Calculated properties

We ran DFT-PBEsol on hexagonal NiMg2 ((10-10) plane strained biaxially by +2.4%) and found that its c is 13.37 angstrom, its mass density is 3.465 g/cc, its mean NN distance is 2.631 angstrom, its minimum first-shell coordination distance d_min of Ni is 2.556 angstrom, its maximum first-shell bond length around nickel is 2.721 angstrom and its out-of-plane strain ε⊥ for the (10-10) orientation is -1.650 %. Measurements on unstrained NiMg2 (NiMg2 type, P6222) find a density of 3.46 g/cm³. Measurements on unstrained NiMg2 (hexagonal, P6222) find a = 5.19, c = 13.22 Å.
When Sr2Li2CTe (Pmn21) (under uniaxial strain of +1.6% in the [100] direction) is calculated with DFT-PBE, the computed minimum direct band gap is 0.780 eV.
When Al2WMn (P4/mmm) is calculated with PET-OMat-S (machine-learned potential), the elastic tensor component C44 is 107.4 GPa, the VRH Poisson's ratio is 0.276, the polycrystalline longitudinal sound velocity is 5.279 km s⁻¹, the speed of sound (shear waves, polycrystal) is 2.937 km s⁻¹ and the elastic Debye temperature θD is 399.1 K.
We ran PBE+D3 on BeS2 (Cccm) ((001) plane strained biaxially by +1.5%) and found that its CBM effective mass is 0.29 mₑ.
When Nb2Sr3O8 (R-3m) is calculated with DFT-PBEsol (remark: doubtful: the cell is unstable against strain in DFT), the elastic tensor component C11 is 103.2 GPa, the elastic tensor component C12 is 46.80 GPa, the elastic tensor component C13 is 73.89 GPa, the elastic tensor component C33 is 221.2 GPa and the elastic tensor component C44 is -18.05 GPa.
When copper (Cu) is calculated with DFT-PBE, the DOS at the Fermi level is 0.295 states/eV per atom and the average vF is 11.27 10⁵ m/s.
We ran rev-vdW-DF2 on Sn2NF (Pmn21) (under uniaxial strain of -3% in the [100] direction) and found that its maximum first-shell bond length around fluorine is 2.313 angstrom and its average transverse strain is 0.675 %.
We ran AM05 on a sheet of SnCdSSe (remark: without LO-TO splitting) and found that its highest optical phonon frequency at Γ is 262 cm⁻¹.
When ordered Cd0.5Zn0.5S0.75Se0.25 (P3m1) ((0001) plane strained biaxially by +0.5%) is calculated with DFT-PBEsol, the out-of-plane strain ε⊥ for the (0001) orientation is -0.372 %.
When TaVH (Cm) (-3% biaxial strain in the (001) plane) is calculated with DFT-PBEsol, the maximum first-shell bond length around hydrogen is 1.920 angstrom and the out-of-plane strain ε⊥ for the (001) orientation is 3.776 %.
When 2H-tungsten(IV) selenide (P63/mmc) is calculated with r2SCAN+rVV10, the V/N is 21 A^3/atom. As measured, it has a volume of 20.15 Å³/atom (diffraction).
We ran DFT-PBEsol on NbCoO2S2 (Pm) (at a pressure of 8 GPa) and found that its mass density is 5.497 g/cc, its mean NN distance is 1.963 angstrom and its average nearest-neighbor distance at the 6-coordinate Co site is 2.070 angstrom.
When BiAgNF (P3m1) is calculated with DFT-HSE06, the computed VBM–CBM gap is 1.9 eV.
When MgCo5O6 (Cm) is calculated with DFT-PBE, the mass density is 4.840 g/cc, the mean NN distance is 1.970 angstrom, the lattice parameter along the a axis is 16.80 angstrom, the b-axis lattice constant is 3.247 angstrom, the c is 5.219 angstrom and the β (conventional cell) is 90.09 degrees.
We ran PBE+D3(BJ) on Cs2CdPbBr6 (Fm-3m) (-1% biaxial strain in the (001) plane) and found that its V/N is 37 A^3/atom.
When ordered W0.5Mo0.5Al5 (P312) is calculated with DFT-r2SCAN (remark: doubtful: it includes the strain energy of another functional's geometry), the heat of formation is -0.2 eV/atom.
We ran MACE-MPA-0 (machine-learned potential) on PbB2SiO6 (R-3) (remark: without LO-TO splitting) and found that its highest optical phonon frequency at Γ is 1196 cm⁻¹.
When CoAl2Cu (P-6m2) is calculated with DFT-PBE, the V/N is 13 A^3/atom.
When rock-salt ZrN (Fm-3m) is calculated with SCAN, the V/N is 12 A^3/atom. Experiment gives it a volume of 11.99 Å³/atom (diffraction).
We ran HSE06@PBE on a two-dimensional crystal of molybdic oxide (MoO3) (biaxial in-plane strain ε = -1.2%) and found that its ionization potential is 9.5 eV.
We ran MEAM (force field) on PdNi (R-3m) (+1% biaxial strain in the (0001) plane) and found that its V/N is 13 A^3/atom.
We ran DFT-PBE on ordered Hf0.5Zr0.5N (C2/m) (remark: doubtful: it includes the strain energy of another functional's geometry) and found that its heat of formation is -1.8 eV/atom.
When IrTi3Si4 (Pm) ((001) plane strained biaxially by -0.5%) is calculated with DFT-r2SCAN, the density of states within about 0.2 eV of the Fermi energy is 0.496 states/eV per atom, the elastic strain energy is 0.657 meV atom⁻¹ and the mean biaxial stress (tension positive) is -1.286 GPa.
When ordered Si0.5Ge0.5 (I-4m2) (under uniaxial strain of +2% in the [110] direction) is calculated with GFN1-xTB (tight binding), the elastic strain energy is 2.362 meV atom⁻¹ and the uniaxial stress (+ tensile, − compressive) is 1.677 GPa.